Calculated properties

crystal, symmetry, system, measured, functional, remark, result
Lu3Zr, Pm-3m, -, -, MACE-MPA-0 (machine-learned potential), -, bulk modulus 64 GPa
Cs₂SnClBr₅, #107, -, -, GGA-PBEsol, -, elastic constant C33 16.89 GPa; elastic constant C44 7.54 GPa; Poisson's ratio (Hill average) 0.264; longitudinal speed of sound in a polycrystal 2.084 km/s; transverse speed of sound in a polycrystal 1.181 km/s; elastic Debye temperature 120.1 K
rhombohedral perovskite KNbO₃, -, +4.5% shear strain between [11-20] and [1-100], unstrained KNbO3 (R3m): highest zone-centre phonon = 600 cm⁻¹ (A1(TO) frequency), GGA-PBEsol, without LO-TO splitting, highest zone-center phonon frequency 576 cm⁻¹
GaAl₃N₂Bi₂, #35, on the lattice of GaAl3N2Sb2, -, MACE-MPA-0 (machine-learned potential), without LO-TO splitting, highest zone-center phonon frequency 719 cm⁻¹